Simulation summary

[HSE06] B2 K2 O6 Zr1 (space group No. 166): atomic volume = 13.1 Å^3/atom; vs measured: volume 12.83 Å³/atom (diffraction)
[r2SCAN+rVV10] S8 Si3 Sn1 (space group No. 5): atomic volume = 23.2 Å^3/atom
[r²SCAN] Na3RhH4 (space group I4/mmm): atomic volume = 11.9 Å^3/atom
[r²SCAN] Mn1 P1 V1 (space group No. 62): atomic volume = 11.9 Å^3/atom
[r2SCAN+D4] TiNbO4 (space group C2/m): atomic volume = 11.0 Å^3/atom
[PBE] H5 Pd1 Rb3 (space group No. 127): atomic volume = 20.8 Å^3/atom; vs measured: volume 20.24 Å³/atom (diffraction)
[r2SCAN+rVV10] C28 Cl6 O1 P10 (space group No. 143): atomic volume = 14.9 Å^3/atom
[r2SCAN+rVV10] F1 O1 Ti1 (space group No. 59): atomic volume = 11.2 Å^3/atom
[r²SCAN] RbCu3S3 (space group Pm-3n): atomic volume = 19.3 Å^3/atom
[r2SCAN+rVV10] K1 La1 O4 V1 (space group No. 129): atomic volume = 14.4 Å^3/atom
[r²SCAN] xenotime-type ScAsO4: atomic volume = 11.5 Å^3/atom
[r²SCAN] SmNiBi (space group F-43m): atomic volume = 23.2 Å^3/atom